tetragonal Fe₂B in I4/mcm; GGA-PBE; density of electronic states g(E) within roughly 0.4 eV on either side of the Fermi level: 0.861 states/eV per atom; spin polarisation near the Fermi level: -7.44 %; max. atomic spin moment ms: 1.670 μB [experiment: ordered moment = 1.9 μB (tetragonal CuAl2-type, for Fe)]
ScRuP in P-62m, neutral P-on-Ru antisite, 27-atom cell; GGA-PBEsol; density of electronic states g(E) within roughly 0.4 eV on either side of the Fermi level: 0.381 states/eV per atom
tetragonal BaSrAl₇Ge in P4mm; GGA-PBE; density of electronic states g(E) within roughly 0.4 eV on either side of the Fermi level: 0.342 states/eV per atom
hexagonal ZrMoN₂ in P6̄m2; r²SCAN; density of electronic states g(E) within roughly 0.4 eV on either side of the Fermi level: 0.398 states/eV per atom